When Co₂Si [P6̄2m, no. 189] (at 5 GPa) is calculated with PBE+rVV10L, the net magnetic moment μ is 0.53 Bohr magnetons per atom.

When ZnGeN2 [R3m] is calculated with r2SCAN meta-GGA, the V/N is 11.6 Å^3/atom. As measured, ZnGeN2 (Pna21) has a volume of 11.40 Å³/atom (diffraction).

We ran DFT (PBEsol) on fcc Cu (+3% uniaxial strain along [111]) and found that its V/N is 11.5 Å^3/atom. In the lab, unstrained Cu (Fm-3m) shows a volume of 11.81 Å³/atom (diffraction).

When NiCo₂Sn₂ [P3m1, no. 156] is calculated with WC, the computed bandgap is 0.00 eV.

We ran DFT-LDA on Cs₂ThF₆ [P6̄2m, no. 189] and found that its E_form is -3.85 eV/atom.

We ran r2SCAN meta-GGA on Ag2CoSn [Fm-3m] and found that its largest single-site spin moment (m_max) is 1.762 μ_B.

When ZrSi₃C₄ [R3m, no. 160] is calculated with GFN1-xTB (tight binding), the computed bandgap is 0.00 eV.

We ran DFT (PBEsol) on ScBa2NbO6 [P4/mmm] (+1.5% biaxial strain in the (001) plane) and found that its V/N is 14.2 Å^3/atom.

When Sn₃GeSi₈ [Cm, no. 8] (+2% uniaxial strain along [010]) is calculated with DFT (PBEsol), the V/N is 23.7 Å^3/atom.

We ran DFT (PBEsol) on AlPb₂NbO₆ [Pmm2, no. 25] (remark: doubtful) and found that its effective mass of electrons is 1.06 m_e.

We ran BLYP on Cs₂HfTiBr₆ [P3̄m1, no. 164] and found that its net magnetic moment μ is 0.20 Bohr magnetons per atom.

When Zr₂SnPtS₈ [C2/m, no. 12] (+2.4% biaxial strain in the (100) plane, other dimensions held) is calculated with DFT (PBE), the computed smallest valence-to-conduction band gap at the same k-point is 0.682 eV.